Within PET-OMat-S (machine-learned potential), CGe11Si2 (R3m, #160) (remark: without LO-TO splitting) is found to have a highest phonon wavenumber at q = 0 (without LO–TO splitting) of 595 cm^-1.
Within DFT-LDA, C20H12F2N4O4 (C2/c, #15) (ε_biax = +1.5% in the (100) plane, all other strains zero) is found to have a calculated Eg (direct) of 1.438 eV.
intermetallic Fe2CoMn3 (P2/m, #10) (ε_biax = -1.5% in the (010) plane, all other strains zero) was studied in MEAM (force field), where its ΔE vs. the undeformed cell equals 6.419 meV per atom and its average in-plane stress (σxx + σyy)/2 (tensile > 0) equals -6.010 GPa.
Ga7P6Sb (Cm, #8) (lattice parameters set to In7P6Sb values) was studied in r2SCAN meta-GGA, where its mean nearest-neighbor separation equals 2.551 Å and its average nearest-neighbor distance at the 4-coordinate Ga site equals 2.597 Å.
Within PET-OMat-S (machine-learned potential), Ga4Sb3N (Pm-3m, #221) is found to have a wavenumber of the lowest-lying optical phonon at the Brillouin zone centre (negative if imaginary) of -245.8 cm^-1.
yttrium lutetium tantalum oxide (Y3Lu3Ta2O14) (C2, #5) (+3.6% shear deformation between [010] and [001]) was studied in HSE06@PBE, where its calculated Eg equals 5.5 eV.
RbTl2TaSe4 (I-42m) was studied in GAM, where its average volume per atom equals 37 Å^3/atom.
potassium lutetium oxide (KLuO2) (P63/mmc, #194) (under an applied pressure of 20 GPa) was studied in PBEsol0, where its calculated Eg (direct) equals 6.578 eV.
Within DFT-LDA, PbLiSeF (P4/nmm, #129) is found to have a formation energy of -1.6 eV per atom.
Within HSE06 hybrid DFT, silver cerium nitride (Ag2CeN2) (P-3m1, #164) (+2.4% isotropic strain within the (0001) plane) is found to have a calculated Eg of 0.8 eV.
Within GGA-PBEsol, SnZnSSe (Pmmn, #59) is found to have a wavenumber of the lowest-lying optical phonon at the Brillouin zone centre (negative if imaginary) of -80.81 cm^-1.
intermetallic TaCo4Al5 (P4/mmm, #123) (-0.5% isotropic strain within the (001) plane) was studied in DFT-LDA, where its calculated Eg equals 0.0 eV.
Within GGA-PBEsol, MgHgZn2TeSe3 (Cm, #8) (Cm ordered phase, 50% dissimilar pairs) is found to have a formation energy of -0.6 eV per atom.
vanadium tungsten cobalt germanide (V3WCo4Ge4) (Pm, #6) was studied in HSE06 hybrid DFT, where its average volume per atom equals 13 Å^3/atom.
delafossite CuInO2 (uniaxial [1-100] strain of -1%) was studied in GGA-PBEsol, where its wavenumber of the lowest-lying optical phonon at the Brillouin zone centre (negative if imaginary) equals 121.8 cm^-1.
Within DD-r²SCANH, BaB2F8 (P-3m1, #164) is found to have a calculated Eg of 13.9 eV.
palladium indium tin antimonide (Pd4In3Sn2Sb) (P3m1, #156) was studied in vdW-DF-C09, where its formation energy equals -0.4 eV per atom.
Within r²SCAN+D3(BJ), hafnium titanium tin sulfide (HfTiSn2S8) (P3m1, #156) is found to have a hole effective mass (harmonic mean over directions) of 1.344 m0.
Within GGA-PBEsol, Sc3CuSiSe7 (P63) is found to have a me* of 0.51 m0.
Within GGA-PBEsol, potassium lithium thallium phosphide (KLiTlP) (R3m, #160) is found to have a θD from the mean sound velocity of 188.8 K.
C5H13Cl3N2Zn (P21, #4) was studied in rVV10, where its average volume per atom equals 11 Å^3/atom. Experimentally, C5H13Cl3N2Zn (P21) has a volume of 11.21 Å³/atom (293 K, diffraction).
Ag2TeBr6 (R-3, #148) was studied in rev-vdW-DF2, where its single-crystal elastic constant C33 equals 21.70 GPa, its single-crystal elastic constant C44 equals 6.87 GPa and its ν_VRH equals 0.315.
TaPtSe3Te (Cm, #8) (-1% isotropic strain within the (100) plane) was studied in rev-vdW-DF2, where its N(E) within ~0.2 eV of EF equals 0.576 states/eV per atom, its ΔE vs. the undeformed cell equals 1.751 meV per atom and its average in-plane stress (σxx + σyy)/2 (tensile > 0) equals -1.241 GPa.
Within GGA-PBEsol, Hg3STe2 (P1, #1) is found to have a formation energy of -0.1 eV per atom.